{"compound": "Ag3TeF8", "space_group": "C222", "method": "r2SCAN", "cell volume per atom [Å³ per atom]": 18.6}
{"compound": "CaSi (calcium monosilicide)", "space_group": "Cmcm", "method": "r2SCAN", "cell volume per atom [Å³ per atom]": 23.8}
{"compound": "TiTaW₂", "space_group": "F4̄3m", "method": "r2SCAN", "DOS at EF [per eV per atom]": 1.08}
{"compound": "C2H8Cl2N4NiS2", "space_group": "Cc", "experimental value": "volume = 13.37 Å³/atom (100 K, diffraction)", "method": "r²SCAN+rVV10", "cell volume per atom [Å³ per atom]": 12.3}
{"compound": "TiNb₁₄Sn", "space_group": "P4/mmm", "method": "r2SCAN", "average volume of titanium atoms by Bader partitioning [Å^3]": 12.0, "average volume of niobium atoms by Bader partitioning [Å^3]": 18.3, "average volume of tin atoms by Bader partitioning [Å^3]": 23.3}
{"compound": "Y2TiIr3", "space_group": "P63/mmc", "method": "r2SCAN", "Im ε_inter at ħω = 3 eV": 18, "Im ε_inter at ħω = 5 eV": 9.0}
{"compound": "NaLiB2N2H10", "space_group": "P-1", "method": "r2SCAN", "electron m* at 17° relative to [110] [m_0]": 0.82, "electron m* at 20° relative to [11̄1] [m_0]": 2.1, "electron m* at 2° relative to [011] [m_0]": 4.9}
{"compound": "Magnéli phase Ti₇O₁₃", "method": "r²SCAN+U", "modulus of rigidity [GPa]": 93.5, "Young's modulus [GPa]": 242, "Poisson's ratio": 0.29, "calculated density [g/cm^3]": 4.23, "bulk modulus −V(∂P/∂V) [GPa]": 195, "universal anisotropy factor AU": 0.35}
{"compound": "PdCr2O6", "space_group": "Pnnm", "method": "r²SCAN+U", "cell volume per atom [Å³ per atom]": 10.3}
{"compound": "Sc₄PSe₃", "space_group": "Cmmm", "method": "r2SCAN", "Im ε_inter at ħω = 0.5 eV": 21, "Im ε_inter at ħω = 0.75 eV": 15, "Im ε_inter at ħω = 1 eV": 21, "Im ε_inter at ħω = 1.25 eV": 10, "Im ε_inter at ħω = 1.5 eV": 6.0, "Im ε_inter at ħω = 2 eV": 3.6}
{"compound": "Ta3Ru4Ga", "space_group": "P4/mmm", "method": "r2SCAN", "intensity reflection coefficient at 450 nm [%]": 54, "intensity reflection coefficient at 550 nm [%]": 53, "intensity reflection coefficient at 633 nm [%]": 52, "intensity reflection coefficient at 650 nm [%]": 51}
{"compound": "ZrIrP", "space_group": "Pnma", "method": "r2SCAN", "Zr-4d N(EF) per eV per Zr atom": 0.15, "Ir-5d N(EF) per eV per Ir atom": 0.19, "P-3p N(EF) per eV per P atom": 0.042}
{"compound": "Cu₆ZrWS₈", "space_group": "F4̄3m", "method": "r2SCAN", "Vzz at the Cu nucleus [×10²¹ V/m²]": 4.94, "ηQ(Cu)": 0.44, "magnitude of e²qQ/h at the Cu site [MHz]": 26.3, "frequency of the uppermost Cu NQR line [MHz]": 13.5, "Vzz at the Zr nucleus [×10²¹ V/m²]": 0.00, "Vzz at the W nucleus [×10²¹ V/m²]": 0.00}
{"compound": "EuNi(OH)₂Cl₂", "space_group": "P3m1", "method": "HSE06", "theoretical E_gap [eV]": 0.83}
{"compound": "Ti₂Ga₂Al", "space_group": "Cmc2₁", "method": "r2SCAN", "intensity reflection coefficient at 450 nm [%]": 48, "intensity reflection coefficient at 550 nm [%]": 50, "intensity reflection coefficient at 633 nm [%]": 52, "intensity reflection coefficient at 650 nm [%]": 52}
{"compound": "La3Pt4Zn2", "space_group": "C2/m", "method": "r2SCAN", "λ_dip (reflectance) [nm]": 500, "reflectance R(λ_dip) [%]": 41}
{"compound": "RhPd₂Pt", "space_group": "P4/mmm", "method": "r2SCAN", "⟨μ_spin(Rh)⟩ including induced moments [Bohr magnetons]": 1.26, "⟨μ_spin(Pd)⟩ including induced moments [Bohr magnetons]": 0.42, "⟨μ_spin(Pt)⟩ including induced moments [Bohr magnetons]": 0.25}
{"compound": "Sc₂SnAs", "space_group": "Cmcm", "method": "r2SCAN", "remark": "metallic, and in good metals electrons carry most of the heat", "bulk modulus divided by modulus of rigidity": 1.73, "vl [km/s]": 5.21, "transverse sound velocity [km/s]": 2.98, "mean acoustic wave velocity [km/s]": 3.31, "Debye temperature TD [K]": 350, "minimum lattice thermal conductivity κ_min [W m-1 K-1]": 0.78}
{"compound": "CoGa₂IrO₈", "space_group": "Cmmm", "method": "r²SCAN+U", "resistivity × MFP, worst axis [×10⁻¹⁶ Ω m²]": 85.3}
{"compound": "Th₂N₂Se", "space_group": "P3̄m1", "method": "r2SCAN", "elastic constant C11 [GPa]": 208, "elastic constant C12 [GPa]": 101, "elastic constant C13 [GPa]": 73.7, "elastic constant C33 [GPa]": 195, "elastic constant C44 [GPa]": 73.8, "elastic constant C14 [GPa]": -6.5}
{"compound": "ScZrIr", "space_group": "Pnma", "method": "r2SCAN", "elastic constant C44 [GPa]": 37.6, "elastic constant C55 [GPa]": 27.5, "elastic constant C66 [GPa]": 38.6}
{"compound": "BaIr₂Ga₂", "space_group": "Fddd", "method": "r2SCAN", "solar absorptivity of the opaque material [%]": 50, "visible light transmittance of a 10 nm film [%]": 27, "width of the hyperbolic region [eV]": 0.00, "absorptive part ε2 of the interband dielectric function averaged from 800 to 2500 nm": 30}
{"compound": "Co₂Ni₃", "space_group": "I4/mmm", "method": "r2SCAN", "unscreened Drude plasma energy [eV]": 7.05, "lowest principal unscreened plasma frequency [eV]": 6.57, "lowest plasmon excitation energy [eV]": 11.68, "Q_LSP (−ε′/ε″) at 633 nm": 0.40, "solar absorptivity of the opaque material [%]": 28, "visible light transmittance of a 10 nm film [%]": 18}
{"compound": "Sr₃As", "space_group": "R3̄m", "method": "r²SCAN+rVV10", "formation energy per atom [eV atom⁻¹]": -0.75}
{"compound": "CoRh2InB", "space_group": "P4/mmm", "method": "r2SCAN", "intensity reflection coefficient at 450 nm [%]": 48, "intensity reflection coefficient at 550 nm [%]": 57, "intensity reflection coefficient at 633 nm [%]": 61, "intensity reflection coefficient at 650 nm [%]": 61}
{"compound": "Pa₂I₈Cl", "space_group": "C2/m", "method": "r²SCAN+rVV10 shifted to the HSE06 gap", "refractive index extrapolated to infinite wavelength": 2.33, "ion-clamped dielectric constant": 5.42, "RI at 589 nm": 2.31, "birefringence in the long-wavelength limit": 0.653, "optical birefringence at 589 nm": 0.555, "threshold energy for direct absorption of 1 per micrometer [eV]": 0.77}
{"compound": "Cs₅CuPoO₂", "space_group": "P4/mmm", "method": "r²SCAN+rVV10", "density-of-states mass of conduction electrons [m_0]": 0.56, "electron effective density of states (Nc) at 300 K [per cm³]": 1.1e+19, "energy distance from the lowest conduction band to the next [eV]": 1.13, "effective mass of a hole (m*h) [m_0]": 2.9, "hole density-of-states effective mass [m_0]": 8.8, "effective valence band density of states (300 K) [per cm³]": 6.6e+20}
{"compound": "C₁₈H₁₈AuN₆NaO₂S₆", "space_group": "P1̄", "method": "r²SCAN+rVV10", "rate of change of the band gap with pressure [meV/GPa]": -41.6, "theoretical dE_g/d ln V [eV]": 0.50, "theoretical derivative of the smallest direct gap with respect to ln V [eV]": 0.50, "bulk modulus −V(∂P/∂V) [GPa]": 12.0}
{"compound": "GdI", "space_group": "R-3m", "method": "r²SCAN+rVV10", "resistivity × MFP, worst axis [×10⁻¹⁶ Ω m²]": 238, "current spin polarization [%]": 31}
{"compound": "Ti4MnIr5", "space_group": "P4/mmm", "method": "r2SCAN", "net spin moment [μB/atom]": 0.50}
{"compound": "Cu₂AgAl₂", "space_group": "P4/mbm", "method": "r2SCAN", "shortest Cu–Al bond length [Å]": 2.49, "nearest-neighbour spacing d(Ag–Ag) [Å]": 2.74}
{"compound": "RbNaPuCl₆", "space_group": "P3̄1c", "method": "r²SCAN+U", "cell volume per atom [Å³ per atom]": 34.1}